Within DFT (PBEsol), Ba5P4 (Pnma) (+1.6% uniaxial strain along [001]) is found to have an atomic volume of 31.9 Å³/atom. Measurements on unstrained Ba5P4 (Pnma) find a volume of 32.10 Å³/atom (diffraction).

Within r2SCAN meta-GGA, Ga2AlAsSb2 (P3m1) (ε_biax = +0.5% in the (0001) plane) is found to have an atomic volume of 27.2 Å³/atom.

BaCaVO4 (I4mm) was studied in PET-OMat-S (machine-learned potential), where its atomic volume equals 14.5 Å³/atom.

Within DFT (PBE), Ta5NbC2N4 (Cm) (+1.5% strain applied along the [001] axis) is found to have an atomic volume of 11.9 Å³/atom.

ScGaAl2N4 (P-42m) (under 15 GPa) was studied in DFT (PBE), where its atomic volume equals 11.2 Å³/atom.

KScZr2O6 (P4/mmm) was studied in DFT (PBEsol), where its atomic volume equals 13.3 Å³/atom.

Within rev-vdW-DF2, Ca2Si2S3Te3 (C2/m) is found to have an atomic volume of 24.5 Å³/atom.

InAlO3 (P63/mmc) was studied in LAK, where its atomic volume equals 11.1 Å³/atom.

HfSiO4 (Fmmm) was studied in SevenNet-0 (machine-learned potential), where its atomic volume equals 24.0 Å³/atom. When HfSiO4 (I41/amd) is measured, the volume is 10.73 Å³/atom (diffraction).

Within DFT (PBE), Sc3Ga2N5 (I4/mmm) is found to have an atomic volume of 10.9 Å³/atom.

TiS (titanium monosulfide) (P-6m2) was studied in AM05, where its atomic volume equals 14.4 Å³/atom. In the lab, TiS (R-3m) shows a volume of 14.86 Å³/atom (diffraction).

Within DFT (PBEsol), SiO2 (silica) (C2221) (ε_biax = -1.5% in the (100) plane) is found to have an atomic volume of 14.8 Å³/atom. In the lab, unstrained SiO2 (C2221) shows a volume of 15.08 Å³/atom (diffraction).

Sn3Ge4SeTe6 (Cm) (ε_biax = -2% in the (001) plane) was studied in DFT (PBEsol), where its atomic volume equals 27.3 Å³/atom.

MgCo6Sn6 (P6/mmm) was studied in MACE-MPA-0 (machine-learned potential), where its atomic volume equals 16.2 Å³/atom.

Within MACE-MPA-0 (machine-learned potential), LaScNiO4 (I4mm) (under 6 GPa) is found to have an atomic volume of 11.9 Å³/atom.

Within rev-vdW-DF2, HfPtSe4 (C2/m) (ε_biax = -1.6% in the (100) plane) is found to have an atomic volume of 23.1 Å³/atom.